Calculated properties

[HISS+SOC] SnGe7Si4 (P1), (001) plane strained biaxially by -0.8%: theoretical smallest direct gap = 1.395 eV, energy relative to the unstrained cell = 1.864 meV/atom, mean in-plane stress, positive in tension = -1.698 GPa
[HSE06+D3] F (R-3m), at 4.5 GPa: theoretical smallest direct gap = 5.524 eV
[DFT-HSE06] AgAlSe2 (silver aluminum selenide) (P42/m): theoretical smallest direct gap = 3.727 eV; vs expt.: AgAlSe2 (chalcopyrite, I-42d): band gap 2.55 eV
[GW (G0W0 from HSE06)] Be4SeO7 (F-43m), on the lattice of Be4TeO7: theoretical smallest direct gap = 2.712 eV
[HSEsol+SOC] LiI (P63/mmc): theoretical smallest direct gap = 4.564 eV; vs expt.: LiI (rock salt, Fm-3m): band gap 6.1 eV (mostly low-temperature values)
[DD-RSH-CAM] ordered Sr0.5Ca0.5S (R-3m), (10-10) plane strained biaxially by +2%: theoretical smallest direct gap = 4.766 eV
[evGW@r2SCAN] ZnSiO3 (Ibam): theoretical smallest direct gap = 7.496 eV
[DD-RSH-CAM] CaAl2S4 (Cccm): theoretical smallest direct gap = 5.693 eV; vs expt.: CaAl2S4 (Fddd): optical gap 4.83 eV (at 13 K, by optical absorption, on a single crystal)
[DFT (LDA)] ordered Cs0.5Rb1.5Se (P-4m2), same cell size and shape as CsRb3S2: theoretical smallest direct gap = 1.688 eV
[evGW0@r2SCAN] BaSiN2 (I-42d): theoretical smallest direct gap = 3.678 eV; vs expt.: BaSiN2 (Cmce): band gap 4.1 eV (powder, diffuse reflectance)
[DFT-HSE06] ordered In0.5Al0.5P (P-4m2), (001) plane strained biaxially by +1%: theoretical smallest direct gap = 2.473 eV; vs expt.: In0.5Al0.5P (alloy, F-43m): smallest direct gap 2.61 eV (film, 6e+17 carriers per cm³, p-type cladding layer in laser structure, photoreflectance)
[PBE0] HfPtSi (F-43m), [001] axis strained uniaxially by -1%: theoretical smallest direct gap = 3.635 eV
[revM11] CdAlSbSe (R3m): theoretical smallest direct gap = 5.353 eV
[DFT-HSE06] Li2GeF6 (lithium hexafluorogermanate) (P-31m): theoretical smallest direct gap = 8.947 eV
[DFT-HSE06] AgSbO2 (Pnma): theoretical smallest direct gap = 2.213 eV
[DFT (LDA)] Sr2MgBi2 (Cmc21): theoretical smallest direct gap = 0.440 eV
[DFT-HSE06] AcZn2PN4 (I-42m), (100) in-plane biaxial strain of +2.25%, no out-of-plane cell relaxation: theoretical smallest direct gap = 2.870 eV
[DFT-HSE06] ordered CsSi0.5Ge0.5H3 (Pm): theoretical smallest direct gap = 3.198 eV
[DFT-HSE06] MgCd2WO6 (R3), +1.5% shear strain between [0001] and [11-20]: theoretical smallest direct gap = 4.074 eV
[optB88-vdW] Zr2PtS4Se2 (P3m1): theoretical smallest direct gap = 0.907 eV
[DFT-HSE06] RbClF2 (R-3m), same cell size and shape as CsClF2: theoretical smallest direct gap = 5.499 eV
[WC] NaRhTe2 (R-3m): theoretical smallest direct gap = 0.616 eV
[DFT-HSE06] ordered In0.4Ga0.6P0.6As0.4 (R3m), (11-20) in-plane biaxial strain of +1.5%, no out-of-plane cell relaxation: theoretical smallest direct gap = 0.692 eV, energy relative to the unstrained cell = 5.730 meV/atom, mean in-plane stress, positive in tension = 2.518 GPa
[r2SCAN+SOC] weberite-type La3TaO7: theoretical smallest direct gap = 4.076 eV; vs expt.: band gap 4.6 eV (orthorhombic weberite)